DFT results

Al3PAs2 (Imm2), at 8 GPa by PBEsol+D3(BJ) → V/N 20.0 A^3/atom
alpha-zinc diphosphide (#96) by PBEsol → V/N 19.3 A^3/atom; vs expt.: volume = 19.99 Å³/atom (diffraction)
wurtzite gallium monophosphide (#186) by GAM → V/N 20.9 A^3/atom; vs expt.: GaP (F-43m): volume = 20.24 Å³/atom (diffraction)
h-boron nitride, (0001) in-plane biaxial strain of -1.2% by GFN1-xTB (tight binding) → V/N 9.1 A^3/atom; vs expt.: unstrained BN (P63/mmc): volume = 9.04 Å³/atom (diffraction)
lanthanum gold antimonide LaAuSb2 (#129) by PET-MAD-S 1.6 (machine-learned potential) → V/N 26.4 A^3/atom; vs expt.: volume = 25.66 Å³/atom (diffraction)
BeCdSe2 (Pmc21) by PET-OMAD-S (machine-learned potential) → V/N 21.9 A^3/atom
TaRh5 (P-62m) by N12 → V/N 14.2 A^3/atom
Ca-Al compound CaAl (#194) by HSE06 → V/N 32.2 A^3/atom
4Hb-tantalum disulphide by optB88-vdW → V/N 19.5 A^3/atom; vs expt.: TaS2 (Fmm2): volume = 35.06 Å³/atom (diffraction)
molybdenum zirconium nitride MoZr2N (#12) by N12 → V/N 16.3 A^3/atom
Al3InN3As (#156) by PBEsol → V/N 14.2 A^3/atom
B1 zinc monoxide by PBEsol+U → V/N 9.7 A^3/atom; vs expt.: ZnO (P63mc): volume = 11.90 Å³/atom (293 K, diffraction)
barium zinc tungstate (#225) by PBEsol → V/N 13.2 A^3/atom; vs expt.: volume = 13.37 Å³/atom (diffraction)
lithium lutetium aluminum oxide Li2LuAlO4 (#121) by PBEsol → V/N 10.0 A^3/atom
BiAsSeTe2 (#10) by rVV10 → V/N 31.2 A^3/atom
Zr-Ni-Cu compound Zr4NiCu (#97) by r²SCAN → V/N 18.6 A^3/atom
AlB2As3 (#119) by PET-OMAD-S (machine-learned potential) → V/N 16.4 A^3/atom
Ge6Se2Te3S (C2) by rev-vdW-DF2 → V/N 26.1 A^3/atom
Au-Ag-Zn compound Au2AgZn (#123) by r²SCAN+SOC → V/N 16.4 A^3/atom
yttrium scandium aluminum nitride YScAlN3 (#156), uniaxial [1-100] strain of +2.4% by rev-vdW-DF2 → V/N 11.5 A^3/atom
rhombohedral germanium(II) telluride by LDA → V/N 26.1 A^3/atom; vs expt.: GeTe (Fm-3m): volume = 27.16 Å³/atom (diffraction)
strontium magnesium antimonide SrMgSb (#139) by PBEsol → V/N 28.8 A^3/atom
Y4Te3Se2S2 (#5) by r²SCAN → V/N 29.1 A^3/atom
scandium indium aluminum nitride Sc2In2AlN5 (#166), at 3 gigapascals by optB88-vdW → V/N 11.5 A^3/atom